Simulation summary

MgZn5Te6 (space group P3m1) was studied in r2SCAN, where its cell volume per atom equals 29.4 A^3/atom.

KAgAsCl6 (space group C2) was studied in PBEsol, where its cell volume per atom equals 28.6 A^3/atom.

ZrTiSi2 (space group Pmc21) was studied in PET-OMat-S (machine-learned potential), where its cell volume per atom equals 16.5 A^3/atom.

Within r2SCAN, Ti2Rh4SiGe (space group Cmmm) (biaxial ε_∥ = -0.75%, (001) plane) is found to have a cell volume per atom of 13.7 A^3/atom.

Within optPBE-vdW, NbSiSe (space group P4/nmm) is found to have a cell volume per atom of 19.2 A^3/atom.

ZnAl2O4 (space group Cmcm) was studied in MACE-MPA-0 (machine-learned potential), where its cell volume per atom equals 9.0 A^3/atom. Experimentally, ZnAl2O4 (Fd-3m) has a volume of 9.44 Å³/atom (diffraction).

Within LAK, CaScCu2Ge2 (space group P-3m1) is found to have a cell volume per atom of 18.8 A^3/atom.

Within r2SCAN, LaCo2Ge2 (space group I4/mmm) is found to have a cell volume per atom of 17.0 A^3/atom.

MgAg2SnS4 (space group P-42m) (biaxial ε_∥ = -3%, (001) plane) was studied in HSE06, where its cell volume per atom equals 23.5 A^3/atom.

Within PET-OMat-S (machine-learned potential), chalcopyrite CuAlS2 (space group I-42d) is found to have a cell volume per atom of 18.7 A^3/atom. As measured, it has a volume of 18.57 Å³/atom (diffraction).

Y2CoGa3 (space group Cm) was studied in PBEsol, where its cell volume per atom equals 18.5 A^3/atom.

Within SCAN+rVV10, PoAlGaS4 (space group I-4) is found to have a cell volume per atom of 23.7 A^3/atom.

Within PBEsol, Cs3Cd2Cl7 (space group I4/mmm) is found to have a cell volume per atom of 30.7 A^3/atom.

Within TM, CrNbWN3 (space group P3m1) (remark: not the ground state; doubtful) is found to have a cell volume per atom of 9.8 A^3/atom.

In2Al2PAs3 (space group P-4m2) (biaxial ε_∥ = +1%, (110) plane) was studied in PET-MAD-S 1.6+D3(BJ) (machine-learned potential), where its cell volume per atom equals 24.8 A^3/atom.

Within mBEEF, AuSbO4 (space group I-4) is found to have a cell volume per atom of 15.7 A^3/atom.

SrHfF6 (space group Fm-3m) (started as Fm-3m) was studied in PET-MAD-S 1.6+D3(BJ) (machine-learned potential), where its cell volume per atom equals 21.4 A^3/atom. As measured, SrHfF6 (P21/c) has a volume of 15.94 Å³/atom (293 K, diffraction).

PbCd3S2Te2 (space group P3m1) was studied in PBEsol, where its cell volume per atom equals 31.1 A^3/atom.

Within r2SCAN, In4GaAsSb4 (space group R3m) is found to have a cell volume per atom of 32.6 A^3/atom.

Within r2SCAN, InCdGaF6 (space group P312) (+1.2% biaxial strain in the (0001) plane) is found to have a cell volume per atom of 17.1 A^3/atom.

Ba3Ti2O7 (space group I4/mmm) was studied in rigid-ion Morse (force field), where its cell volume per atom equals 14.3 A^3/atom.

Na3AuC4N4 (space group R3c) was studied in r2SCAN, where its cell volume per atom equals 16.2 A^3/atom.

Within r2SCAN+SOC, Nb2Ge (space group P-62m) is found to have a cell volume per atom of 17.1 A^3/atom.

Within PBEsol, La2AsS (space group P4/mmm) is found to have a cell volume per atom of 26.5 A^3/atom.